| Crystal | Space group | Method | Average volume per atom [Å3/atom] | experimental value |
|---|---|---|---|---|
| SrAuIn4 | Cmcm | DFT (r2SCAN) | 26 | - |
| chalcopyrite magnesium germanium phosphide | - | DFT (r2SCAN) | 22 | - |
| tetragonal AgCuInGaTe<sub>4</sub> | I-4, tetragonal | DFT (r2SCAN) | 30 | - |
| orthorhombic ZnGaAlO<sub>4</sub> | Imma, orthorhombic | DFT (r2SCAN) | 10 | - |
| Nb3Te4 | P63/m | r2SCAN+rVV10 | 26 | volume = 25.69 Å³/atom (diffraction) |
| cubic zinc telluride | F-43m, cubic | r2SCAN+rVV10 | 28 | volume = 28.22 Å³/atom (diffraction) |
| monoclinic SrPt<sub>2</sub>Bi<sub>2</sub> | P2<sub>1</sub>/m, monoclinic | r2SCAN+rVV10 | 25 | - |
| epsilon1-copper germanide | Pmmn, orthorhombic | r2SCAN+rVV10 | 12 | - |